## zinc-blende AlP [F-43m]
LAK results
remark: without LO-TO splitting
highest-frequency Γ mode without LO–TO splitting: 446 cm-1
experiment: zone-centre TO phonon = 440.3 cm⁻¹

## Ag2WO4 [Pnn2]
PBE+D3 results
remark: without LO-TO splitting
highest-frequency Γ mode without LO–TO splitting: 858 cm-1
experiment: Ag2WO4 (Fd-3m): highest zone-centre phonon = 912 cm⁻¹ (powder, micro-Raman)

## 1T-Se2Ti
BEEF-vdW results
remark: without LO-TO splitting
highest-frequency Γ mode without LO–TO splitting: 281 cm-1

## orthorhombic MnO3Tb
DFT-PBEsol results
remark: without LO-TO splitting
highest-frequency Γ mode without LO–TO splitting: 637 cm-1
experiment: highest zone-centre phonon = 644.4 cm⁻¹ (orthorhombic perovskite, single crystal, 300 K, far-infrared reflectivity)

## zincblende SZn
PBE+D3 results
remark: without LO-TO splitting
highest-frequency Γ mode without LO–TO splitting: 278 cm-1
experiment: highest zone-centre phonon = 277 cm⁻¹ (Raman scattering at room temperature)

## olivine LiNiO4P
r2SCAN0 results
remark: without LO-TO splitting
highest-frequency Γ mode without LO–TO splitting: 1187 cm-1

## tetragonal BiBrO [P4/nmm]
DFT (LDA) results
remark: without LO-TO splitting
highest-frequency Γ mode without LO–TO splitting: 461 cm-1

## tetragonal CuFeS2 [I-42d]
r2SCAN, harmonic results
remark: without LO-TO splitting
highest-frequency Γ mode without LO–TO splitting: 361 cm-1

## γ-CuI [F-43m]
vdW-DF2 results
remark: without LO-TO splitting
highest-frequency Γ mode without LO–TO splitting: 93 cm-1
experiment: highest zone-centre phonon = 133 cm⁻¹ (single crystal, 80 K, Raman)

## delafossite CuInO2 [R-3m]
B3LYP results
remark: without LO-TO splitting
highest-frequency Γ mode without LO–TO splitting: 655 cm-1
experiment: highest zone-centre phonon = 678 cm⁻¹ (3-layer polytype, powder, Raman)

## rock-salt LiBr [Fm-3m]
AM05 results
remark: without LO-TO splitting
highest-frequency Γ mode without LO–TO splitting: 157 cm-1
experiment: LiBr (Fm-3m): highest zone-centre phonon = 170 cm⁻¹ (film, far-infrared transmission)

## Al5O12Y3 garnet
r2SCAN, harmonic results
remark: without LO-TO splitting
highest-frequency Γ mode without LO–TO splitting: 868 cm-1
experiment: highest zone-centre phonon = 857 cm⁻¹ (garnet, powder, 300 K, Raman spectroscopy)

## diamond cubic Si [Fd-3m]
vdW-DF3-opt2 results
remark: without LO-TO splitting
highest-frequency Γ mode without LO–TO splitting: 507 cm-1
experiment: highest zone-centre phonon = 520.4 cm⁻¹ (diamond cubic, Raman spectroscopy)

## orthorhombic S3Sb2
vdW-DF3-opt2 results
remark: without LO-TO splitting
highest-frequency Γ mode without LO–TO splitting: 319 cm-1

## zircon-type LuO4V [I41/amd]
PBE0 results
remark: without LO-TO splitting
highest-frequency Γ mode without LO–TO splitting: 947 cm-1
experiment: highest zone-centre phonon = 901 cm⁻¹ (Raman)

## 9R-BaRuO3 [R-3m]
r2SCAN+rVV10 results
remark: without LO-TO splitting
highest-frequency Γ mode without LO–TO splitting: 643 cm-1
experiment: highest zone-centre phonon = 625 cm⁻¹ (9-layer polytype, single crystal, 300 K, Raman scattering)